ZnSnO3 (R32)
functional: HSEsol
calculated smallest direct gap: 2.938 eV
expt.: ZnSnO3 (R-3): band gap = 3.7 eV (powder, optical absorption)